First-principles data

We ran DFT-r2SCAN on a neutral zirconium-on-titanium antisite (site 1 of 2) in Zr₄Ti₃N₇ (space group P1̄) (28-atom cell, from the pure elements) and found that its E_f is 0.04 eV. We ran HSE06+D3 on BiTe₂Br₄ (space group P1̄) and found that its lattice parameter a is 7.337 Å, its b is 7.816 Å, its unit cell dimension c is 9.182 Å, its density is 5.082 g/cc, its average nearest-neighbor distance ⟨dNN⟩ is 2.743 Å and its average layer-to-layer distance is 6.049 Å. Measurements on BiTe2Br4 (P-1) find a = 7.26, b = 7.737, c = 9.018 Å (crystal structure analysis, on the paper's own axes). When a (100) slab of Mg₂Au₃Ag₃ (space group Immm) (9.6 Å film) is calculated with mBEEF (remark: doubtful: it includes the strain energy of another functional's geometry), the surface formation energy is 0.72 J/m². When Cu2HPS4 (space group P1) is calculated with DFT-PBEsol, the θD^el is 367.9 K. When Cu5Ge (space group C2/m) is calculated with DFT-r2SCAN, the lattice parameter a is 8.097 Å, the b is 3.686 Å, the unit cell dimension c is 5.123 Å, the density is 8.981 g/cc, the average nearest-neighbor distance ⟨dNN⟩ is 2.518 Å and the conventional unit cell angle β is 109.3 °. We ran PET-MAD-S 1.6 (machine-learned potential) on V2Mo2C3 (space group C2/m) and found that its bulk modulus B0 is 238 GPa. We ran optB88-vdW on neutral interstitial fluorine in Sr₂Zr₂Sb₂OF₂ (space group I4/mmm) (36-atom cell, from the pure elements) (remark: doubtful: it includes the strain energy of another functional's geometry) and found that its E_f is -3.74 eV. We ran DFT-HSE06 on the (11-20) surface of AuSb (space group R-3m) (4.1 Å film) and found that its density of states N(E) averaged over approximately EF ± 0.2 eV is 0.218 states/eV per atom. We ran DFT (LDA) on TiV₅Mn₄ (space group P4/mmm) and found that its density of states N(E) averaged over approximately EF ± 0.2 eV is 0.547 states/eV per atom. When a neutral hydrogen interstitial in SnSiGe₂ (space group Amm2) (32-atom cell) is calculated with rMS-RPBEl, the calculated electronic gap between occupied and empty levels is 0.000 eV. We ran DFT-HSE06 on a (010) slab of BeZnS₂ (space group Pmc2₁) (18.8 Å film) and found that its surface formation energy is 0.53 J/m². When a (110) slab of Y₂PtAl (space group P4/mmm) (10.0 Å film) is calculated with r²SCAN+D3(BJ)+SOC, the density of states N(E) averaged over approximately EF ± 0.2 eV is 0.593 states/eV per atom. We ran DFT-PBEsol on Zn₂Cd₂SSe₂Te (space group Amm2) and found that its bulk modulus B0 is 56 GPa. When a neutral cobalt vacancy in ScCoCuSn (space group F4̄3m) (32-atom cell) is calculated with DFT-r2SCAN, the density of states N(E) averaged over approximately EF ± 0.4 eV is 0.672 states/eV per atom. When Ge substituting for Sb (site 4 of 6) in In5Al3Sb8 (space group Amm2) (1 in 16) is calculated with PET-OMat-S (machine-learned potential), the substitutional energy is 0.57 eV. When Sn substituting for In in Ti2InN (space group P63/mmc) (1 in 8) is calculated with DFT (LDA) (remark: doubtful: it includes the strain energy of another functional's geometry), the substitutional energy is -0.04 eV. When a neutral molybdenum vacancy in Mo₃S₃I (space group R3̄) (28-atom cell, from the pure elements) is calculated with DFT-r2SCAN, the E_f is 2.27 eV. When a (311) slab of L12 Ni₃Ge (5.3 Å film) is calculated with DFT-r2SCAN, the surface formation energy is 2.22 J/m². When a neutral rhodium-on-copper antisite (site 2 of 3) in Rh₃Cu₅ (space group R3̄m) (32-atom cell) is calculated with DFT-PBEsol, the density of states N(E) averaged over approximately EF ± 0.4 eV is 0.978 states/eV per atom. When Bi4Sb2Se4Te5 (space group Cm) is calculated with TASK, the directionally averaged hole effective mass (harmonic mean) is 0.246 m_e. When the (11-20) surface of In3Ga2As4Sb (space group R3m) (6.4 Å film) is calculated with DFT-PBEsol, the electron affinity (EA) is 4.61 eV. When Zr substituting for Ta in HfTaC2 (space group R-3m) (1 in 7) is calculated with PET-OMat-S (machine-learned potential), the substitutional energy is -0.47 eV. When a neutral antimony vacancy (site 2 of 4) in InGa₅Sb₆ (space group R3) (24-atom cell) is calculated with r²SCAN+SOC, the calculated electronic gap between occupied and empty levels is 0.000 eV. When Si substituting for Ge in Cu2GeO3 (space group Cc) (16.7% Si) is calculated with DFT-r2SCAN, the calculated widest gap in the density of states around EF is 0.422 eV and the calculated electronic gap between occupied and empty levels is 0.422 eV. We ran DFT-HSE06 on RbAgH₂Br₄ (space group I222) and found that its ΔEf is -0.78 eV atom⁻¹. We ran DFT-r2SCAN on the (11-20) surface of Rh3NiGa2 (space group P-3m1) (8.4 Å film) and found that its work function is 4.75 eV. When the (100) surface of LaSeO3F (space group P-1) (9.2 Å film) is calculated with SevenNet-0 (machine-learned potential), the surface formation energy is 0.34 J/m². When a (101) slab of MnFe₂F₈ (space group I4̄2m) (8.7 Å film) is calculated with HISS (remark: not the ground state), the calculated energy band gap is 3.56 eV. When a substitutional bismuth impurity at the ruthenium site (site 1 of 2) in nine-layer rhombohedral BaRuO₃ (1 in 6) is calculated with DFT-r2SCAN, the density of states N(E) averaged over approximately EF ± 0.4 eV is 0.556 states/eV per atom. When HfPdAgIn (space group F4̄3m) is calculated with r²SCAN+SOC, the density of states N(E) averaged over approximately EF ± 0.4 eV is 0.372 states/eV per atom. When Al substituting for In (4-fold site) in ScIn2S4 (space group Imma) (1 in 8) is calculated with DFT-PBEsol, the density of states N(E) averaged over approximately EF ± 0.4 eV is 0.355 states/eV per atom. We ran vdW-DF-C09 on the (110) surface of Ti8Ta (space group I4/mmm) (12.2 Å film) (remark: doubtful: it includes the strain energy of another functional's geometry) and found that its surface formation energy is 2.11 J/m².